DFT results

AuCu3-type ScIn3 (Pm-3m) was studied in r²SCAN+rVV10, where its atomic volume equals 22 A^3/atom. Experimentally, it has a volume of 22.18 Å³/atom (diffraction).

rock-salt calcium telluride (Fm-3m) was studied in r²SCAN, where its calculated density equals 4.28 g/cm^3 and its cohesive energy (E_coh) equals 4.10 eV atom⁻¹. Measurements on it find a density of 4.33 g/cm³ (B1) and a cohesive energy of 662 kJ/mol (heats of formation).